| compound | space group | system | method | remark | calculated energy band gap [eV] | measured |
|---|---|---|---|---|---|---|
| Rb₂TeCl₄Br₂ | I4/mmm | -1.6% uniaxial deformation along [110] | HSE06 | - | 3.0 | - |
| Cd₂MgS₃ | P3m1 | - | GW (G0W0@PBE) | - | 2.6 | - |
| YAlO2S | P4mm | - | r2SCAN | - | 4.0 | - |
| NiPdPtCr | P2/m | - | WC | not the ground state | 0.0 | - |
| ZrFeMnGe₂ | I4̄m2 | - | MVS | - | 0.0 | - |
| CO₂ | P4₂/mnm | external pressure of 2 GPa | rVV10 | - | 6.3 | - |
| Al₃Pt₂ | P6₃/mmc | external pressure of 6 GPa | WC | - | 0.0 | - |
| Al2F3 | C2/m | - | AM05 | - | 0.0 | - |
| AgGaKFrCl₆ | F4̄3m | - | r2SCAN | - | 1.4 | - |
| Ca₉Te₂SeC₉ | P6̄2m | - | rSCAN | - | 1.2 | - |
| TiMnAgS₄ | Imma | (001) biaxial strain, ε = -3% | PBEsol | - | 0.0 | - |
| Ga₂Zn₂YSr | P3̄m1 | - | HSE03 | - | 0.0 | - |
| ordered Cs₀.₅Rb₁.₅PbSb₂ | Amm2 | - | LDA | - | 0.0 | - |
| Li10SiP2Se12 | P42mc | - | HISS | - | 2.9 | - |
| Al₈Ir | I4/mmm | external pressure of 20 GPa | LAK | - | 0.0 | - |
| Al₂GaScO₆ | P3̄m1 | +1.5% uniaxial deformation along [0001] | LDA | - | 3.4 | - |
| CaIn2Sb | P4/mmm | on the lattice of CaIn2Bi | HSE06 | - | 0.0 | - |
| FeLa₂LiO₆ | R3̄ | - | HISS | not the ground state | 3.0 | - |
| ordered BiSbS₀.₅Te₂.₅ | P2/m | (001) biaxial strain, ε = +1.5% | HSE06+D3 | - | 0.4 | - |
| Cu₃AsS₂Se₂ | Fmm2 | (100) biaxial strain, ε = +1.6% | LDA | - | 0.0 | - |
| Ga₂AlCu₃Te₆ | Cm | ordered Cm structure with 40% unlike-atom pairs | r²SCAN+D3(BJ)-ATM | - | 0.0 | - |
| ScNa₃Cl₆ | R3 | same cell size and shape as Na₃LuCl₆ | r²SCAN0 | - | 6.9 | - |
| NiH₃ | R3̄c | - | HSE12 | - | 0.0 | - |
| MnPtPdTe₆ | P312 | - | r2SCAN | - | 0.0 | - |
| TlAuPd₂ | P4₂/mmc | external pressure of 2 GPa | WC | - | 0.0 | - |
| NiSn₂SrF₈ | P2/m | - | HISS | - | 3.9 | - |
| SnSe | I4/mmm | same cell size and shape as PbSe | rev-vdW-DF2 | - | 0.2 | unstrained SnSe (Pnma): band gap 0.88 eV (polycrystal, 95% dense, UV-Vis-NIR reflectance) |
| MoTa₅ | Cmmm | external pressure of 16 GPa | HSE06 | - | 0.0 | - |
| Ni₅Pd₄CoFe | Cm | - | HSE06 | - | 0.0 | - |
| ScAg₂NaCl₆ | R3 | - | DD-PBE0 | - | 5.0 | - |
| MnLa₂CdO₆ | R3̄ | same cell size and shape as MgLa₂MnO₆ | HSE06 | - | 3.9 | - |
| MgBaPH | P4/nmm | - | WC | - | 1.3 | - |